Calculated properties

formula, space group, system, functional, result, measured
NdNiSi₂, "Cmcm, orthorhombic", "(100) facet, treated as non-magnetic", r2SCAN, vacuum work function 3.95 eV, -
CdAl2SiAs4, P-42m, -, r2SCAN+rVV10, mass per unit volume 4.42 g cm⁻³; cohesive energy per atom 3.57 eV atom⁻¹, -
Mn₂FeRh₃, "P-3m1, trigonal", (10-10) facet, r2SCAN, surface energy per unit area 2.29 J m⁻², -
NaMg₂Al₂PTe₄, "P2₁, monoclinic", -, r2SCAN, modulus of rigidity 16 GPa; Young's modulus 42 GPa, -
HgZn37MnPtTe40, Pm, -, r2SCAN+rVV10, calculated band-gap energy 0.00 eV, -
NbSiAs, "P4/nmm, tetragonal", "(001) facet, slab: large", RPBE, RPBE ΔE_ads(*H) 0.12 eV; RPBE adsorption energy of OH 0.54 eV; relative adsorption energy E_ad(H) − E_ad(OH) at the RPBE level -0.42 eV, -
La₇Nb, "Fm-3m, cubic", -, LDA, bulk modulus K 40 GPa, -
SrCaPI, "R3m, rhombohedral", -, HSE06+D3, net spin moment 0.00 Bohr magnetons per atom, -
BaNb₂O₆, "P4, tetragonal", -, HSE06, calculated min. direct gap 4.09 eV; calculated fundamental gap including spin–orbit effects 3.93 eV, "BaNb2O6 (C2221): band gap = 3.77 eV (powder, diffuse reflectance)"
Y₆Mg₅Si₄, "Immm, orthorhombic", (001) facet, r2SCAN, surface energy per unit area 0.87 J m⁻², -
WMo₂Se₂S₁₂, "P312, trigonal", -, HSE06+D3, net spin moment 0.00 Bohr magnetons per atom, -
CdSe₂O₅, "Pbcn, orthorhombic", -, HSE06, calculated min. direct gap 4.78 eV; calculated fundamental gap including spin–orbit effects 4.77 eV, -